Calculations on tetragonal Sr2Rh4GaSb3 (strontium rhodium gallium antimonide) (P-4m2) with r2SCAN meta-GGA yield a calculated energy gap of 0.00 eV.
Calculations on cubic Sc-Co-Zn compound ScCo4Zn (F-43m) with r2SCAN meta-GGA yield a Co–Co nearest-neighbor distance of 2.39 angstrom, a Co–Zn nearest-neighbor distance of 2.80 angstrom and a Sc–Co nearest-neighbor distance of 2.80 angstrom.
Calculations on triclinic C5H11NO5S (P-1) with r2SCAN + SOC yield a VB spin splitting of 0.00 meV, an α (VB spin splitting) of 0.00 eV Å, a spin splitting of the conduction band of 0.00 meV and a CB spin-splitting coefficient α of 0.00 eV Å.
With r2SCAN meta-GGA, we obtain for tetragonal La-Hf-Nb-Ir compound LaHfNbIr2 (I-4m2) a C11 of 233 GPa, a C12 of 114 GPa, a C13 of 112 GPa, a C33 of 197 GPa, a C44 of 33.4 GPa and a C66 of 66.3 GPa.
With r2SCAN meta-GGA, we obtain for orthorhombic Ta-V-Mo compound Ta3VMo8 (Immm) a Ta 5d projected DOS at the Fermi level (states/eV per Ta atom) of 0.30, a V 3d projected DOS at the Fermi level (states/eV per V atom) of 0.58 and a Mo 4d projected DOS at the Fermi level (states/eV per Mo atom) of 0.31.
Calculations on the 99Ru Mössbauer resonance in rhombohedral Mg-Ru-Ir-Ga compound MgRuIr2Ga4 (R-3m) with r2SCAN meta-GGA yield a Ru isomer shift δ (vs. Ru metal) of -0.75 mm/s, a Mössbauer quadrupole coupling of ruthenium of -0.08 mm/s, an electric field gradient Vzz at Ru of -1.08 ×10²¹ V/m² and a η of the EFG at Ru of 0.00.
With r2SCAN meta-GGA, we obtain for tetragonal TiMo5Si2 (titanium molybdenum silicide) (P-4m2) a plasma frequency ωp of 4.52 eV, a √⟨v_F²⟩ of 5.15 ×10⁵ m/s, a ρλ of 12.7 ×10⁻¹⁶ Ω m², a minimum unscreened plasma frequency of 4.01 eV, a maximum plasma frequency of 4.76 eV and a ρλ product along the best axis of 11.6 ×10⁻¹⁶ Ω m².
With r2SCAN+rVV10, we obtain for monoclinic YIn3Np2Te6 (yttrium indium neptunium telluride) (C2/m) an average volume per atom of 34.3 Å³/atom.
With r2SCAN meta-GGA, we obtain for cubic Cs2NdNpO6 (cesium neodymium neptunium oxide) (Fm-3m) a Np–O nearest-neighbor distance of 2.03 angstrom, a Nd–O nearest-neighbor distance of 2.42 angstrom and a Cs–O nearest-neighbor distance of 3.15 angstrom.
Calculations on Np2AmO6 (P-3m1) with r2SCAN+U yield an electron occupation of the 6d subshell per neptunium atom of 1.4, a neptunium 6d band centre (filled states only, Fermi level at zero) of -4.49 eV, an electron occupation of the 5f subshell per neptunium atom of 3.7, a neptunium 5f band centre (filled states only, Fermi level at zero) of -1.36 eV, an electron occupation of the 6d subshell per americium atom of 1.2 and an americium 6d band centre (filled states only, Fermi level at zero) of -4.32 eV.
With r2SCAN meta-GGA, we obtain for hexagonal ordered Sr0.5Ca0.5Pd2In (P-6m2) a bulk modulus K of 55 GPa.
With r2SCAN+rVV10, we obtain for monoclinic C12H18Au2CuN6 (P21) a ratio of bulk to shear moduli (K/G) of 2.34, a vl of 2.62 km s⁻¹, a shear wave velocity of 1.37 km s⁻¹, a Debye sound velocity vD of 1.53 km s⁻¹, a TD of 208 K and a theoretical minimum κL of 0.62 W/m-K.
With r2SCAN meta-GGA, we obtain for tetragonal Y-Ni-Ga-Al compound Y2Ni3Ga4Al (P-4m2) a C11 of 159 GPa, a C12 of 77.0 GPa, a C13 of 97.1 GPa, a C33 of 166 GPa, a C44 of 53.1 GPa and a C66 of 39.9 GPa.
Calculations on trigonal Ta2NbSe2S4 (P3m1) with r2SCAN+rVV10 yield a formation enthalpy of -1.12 eV per atom.
Calculations on CaPt2Au4 (I4/mmm) with r2SCAN meta-GGA yield an electron occupation of the 5d subshell per platinum atom of 9.2, a platinum 5d band centre (filled states only, Fermi level at zero) of -2.72 eV, an electron occupation of the 5d subshell per gold atom of 9.8 and a gold 5d band centre (filled states only, Fermi level at zero) of -4.42 eV.
With r2SCAN meta-GGA, we obtain for hexagonal Co-Ga compound Co3Ga (P63/mmc) a formation enthalpy of -0.01 eV per atom.
Calculations on TmTiGe (P4/nmm) with r2SCAN meta-GGA yield a reflectivity at 450 nm of 54 %, a reflectivity at 550 nm of 47 %, a reflectivity at 633 nm of 45 % and a reflectivity at 650 nm of 43 %.
With r2SCAN meta-GGA, we obtain for cubic Ba8Pt4Sc3O18 (barium platinum scandium oxide) (Pm-3m) a Pt–O nearest-neighbor distance of 2.00 angstrom, a Sc–O nearest-neighbor distance of 2.09 angstrom and a Ba–O nearest-neighbor distance of 2.77 angstrom.
Calculations on orthorhombic CaAg7F12 (calcium silver fluoride) (Immm) with r2SCAN meta-GGA yield an electron occupation of the 4d subshell per silver atom of 9.7, a silver 4d band centre (filled states only, Fermi level at zero) of -2.21 eV, an electron occupation of the 2p subshell per fluorine atom of 5.7 and a fluorine 2p band centre (filled states only, Fermi level at zero) of -4.28 eV.
With r2SCAN+rVV10, we obtain for cubic AgInCr4Te8 (silver indium chromium telluride) (F-43m) a plasma frequency ωp of 0.41 eV, a √⟨v_F²⟩ of 2.26 ×10⁵ m/s, a ρλ of 821 ×10⁻¹⁶ Ω m² and a transport spin polarisation of -51 %.
With r2SCAN meta-GGA, we obtain for orthorhombic Ba-Au compound Ba2Au (Pbca) an average volume per atom of 44.3 Å³/atom.
With HSE06 hybrid DFT, we obtain for hexagonal MgNb4S8 (magnesium niobium sulfide) (P63/mmc) a calculated energy gap of 0.00 eV.
Calculations on hexagonal TiVCAs (P-6m2) with r2SCAN meta-GGA yield an absolute value of eQV_zz/h at the vanadium nucleus of 0.551 MHz, a highest pure quadrupole resonance frequency of vanadium of 0.118 MHz, an electric field gradient Vzz at C of 0.12 ×10²¹ V/m² and a η of the EFG at C of 0.00.
Calculations on α-HC(NH2)2SnI3 (Amm2) with r2SCAN meta-GGA yield a pressure derivative of the band gap of -568 meV/GPa, a calculated V(dE_g/dV) of 6.36 eV, a calculated change in the smallest direct energy gap per unit volumetric strain of 6.36 eV and a bulk modulus of 11.2 GPa.
Calculations on monoclinic C10H18CdN4O8 (C2/m) with r2SCAN+rVV10 yield an electric field gradient Vzz at Cd of 6.48 ×10²¹ V/m² and a η of the EFG at Cd of 0.96.
With r2SCAN meta-GGA, we obtain for Ca3LaZn4 (P4/mmm) a Ca 3d projected DOS at the Fermi level (states/eV per Ca atom) of 0.42, a La 5d projected DOS at the Fermi level (states/eV per La atom) of 0.96, a La 4f projected DOS at the Fermi level (states/eV per La atom) of 0.10 and a Zn 3d projected DOS at the Fermi level (states/eV per Zn atom) of 0.006.
With r2SCAN+rVV10, we obtain for Rb3LaAc2S6 (C2/m) a splitting of the top two valence bands of 0.00 eV.
With r2SCAN meta-GGA, we obtain for orthorhombic Ti-Cu-Zn compound Ti5CuZn4 (Pmma) a bulk modulus K of 116 GPa.
With r2SCAN meta-GGA, we obtain for TaPd6Ga (P4/mmm) an electron occupation of the 4p subshell per gallium atom of 2.0 and a gallium 4p band centre (filled states only, Fermi level at zero) of -4.14 eV.
With r2SCAN meta-GGA, we obtain for Heusler Fe2CrGa an electron occupation of the 3d subshell per iron atom of 6.7, an iron 3d band centre (filled states only, Fermi level at zero) of -2.80 eV, an electron occupation of the 3d subshell per chromium atom of 5.2, a chromium 3d band centre (filled states only, Fermi level at zero) of -2.13 eV, an electron occupation of the 4s subshell per gallium atom of 1.2 and a gallium 4s band centre (filled states only, Fermi level at zero) of -7.91 eV.
In experiments on Fe2O(PO4) (Pnma), the ordered moment is 4.22 μB (for Fe, the larger of two iron sites, at 12.1 K). With HSE06 hybrid DFT, we obtain for monoclinic Fe2O(PO4) (C2/c) a largest absolute integrated magnetization in any Fe atomic sphere of 3.97 Bohr magnetons.
With r2SCAN meta-GGA, we obtain for monoclinic Ag5TeO6 (C2/m) a net magnetization of 0.00 μB/atom.